DFT results

According to DFT (r2SCAN), L1₂-ordered Pt3Ag (uniaxial strain ε = +2% along [110]) has a D(E) averaged from about 0.2 eV below to about 0.2 eV above EF of 0.882 states/eV per atom, a Fermi-surface average of vF of 4.307 10⁵ m/s, a total energy per atom referenced to zero strain of 3.059 meV per atom and a uniaxial stress (tension positive) of 2.784 GPa.
At the r²SCAN+rVV10 level, Heusler NbCo2Al (shear strain of +1.5% between the [001] and [110] directions) shows a D(E) averaged from about 0.2 eV below to about 0.2 eV above EF of 0.210 states/eV per atom, a Fermi-surface average of vF of 4.537 10⁵ m/s, a spin polarization around the Fermi energy of 99.97 %, a largest single-site spin moment (m_max) of 1.183 μ_B, a total energy per atom referenced to zero strain of 1.252 meV per atom and a shear stress of 2.063 GPa. In experiments on unstrained NbCo2Al (Fm-3m), the ordered moment is 0.67 μB (for Co).
According to r²SCAN+rVV10, WZnAl2 in I-4m2 (+2% equibiaxial strain in (001), other strain components zero) has a D(E) averaged from about 0.2 eV below to about 0.2 eV above EF of 0.127 states/eV per atom, a total energy per atom referenced to zero strain of 14.25 meV per atom and an average in-plane stress (σxx + σyy)/2 (tensile > 0) of 7.556 GPa.
At the hybrid DFT (HSE06) level, LaPdGe2Si in I4mm (+2% biaxial strain in the (100) plane, other dimensions held) shows a D(E) averaged from about 0.2 eV below to about 0.2 eV above EF of 0.218 states/eV per atom and an average in-plane stress (σxx + σyy)/2 (tensile > 0) of 4.240 GPa.
At the DFT (PBEsol) level, Ti3MoAl2 in P4/mmm (on the lattice of Ti3MoGa2) shows a D(E) averaged from about 0.2 eV below to about 0.2 eV above EF of 0.654 states/eV per atom, a ħω_p (directional average) of 2.673 eV, an ωp (basal plane) of 2.870 eV, an intraband plasma frequency ωp (E ∥ c) of 2.228 eV, a bulk resistivity × MFP, directional mean of 19.81 10⁻¹⁶ Ω m² and a ρλ perpendicular to the c-axis of 17.27 10⁻¹⁶ Ω m².
At the DFT (r2SCAN) level, YAgSi in P6_3mc (lattice parameters set to YAgGe values) shows a D(E) averaged from about 0.2 eV below to about 0.2 eV above EF of 0.127 states/eV per atom, a ħω_p (directional average) of 1.515 eV, an ωp (basal plane) of 1.708 eV, an intraband plasma frequency ωp (E ∥ c) of 1.025 eV, a bulk resistivity × MFP, directional mean of 99.04 10⁻¹⁶ Ω m² and a ρλ perpendicular to the c-axis of 80.73 10⁻¹⁶ Ω m².
According to r²SCAN+rVV10, Ta3Mn in Cmmm has a D(E) averaged from about 0.2 eV below to about 0.2 eV above EF of 0.762 states/eV per atom and a Fermi-surface average of vF of 4.854 10⁵ m/s.
According to r²SCAN+rVV10, NiAgIn in Imma has a D(E) averaged from about 0.2 eV below to about 0.2 eV above EF of 0.438 states/eV per atom.
At the SG4 level, Mo2TaVC4 in R-3m (lattice parameters set to Ti2TaVC4 values) shows a D(E) averaged from about 0.2 eV below to about 0.2 eV above EF of 0.507 states/eV per atom.
At the hybrid DFT (HSE06) level, titanium phosphide in Fm-3m shows a D(E) averaged from about 0.2 eV below to about 0.2 eV above EF of 0.490 states/eV per atom and a Fermi-surface average of vF of 6.848 10⁵ m/s.
According to hybrid DFT (HSE06), δ-AuSn in P6_3/mmc (uniaxial strain ε = -0.5% along [0001]) has a D(E) averaged from about 0.2 eV below to about 0.2 eV above EF of 0.316 states/eV per atom, a Fermi-surface average of vF of 11.59 10⁵ m/s, a total energy per atom referenced to zero strain of 0.305 meV per atom and a uniaxial stress (tension positive) of -0.657 GPa.
According to DFT (r2SCAN), NaS3 in Imm2 has a D(E) averaged from about 0.2 eV below to about 0.2 eV above EF of 0.158 states/eV per atom and a Fermi-surface average of vF of 5.570 10⁵ m/s.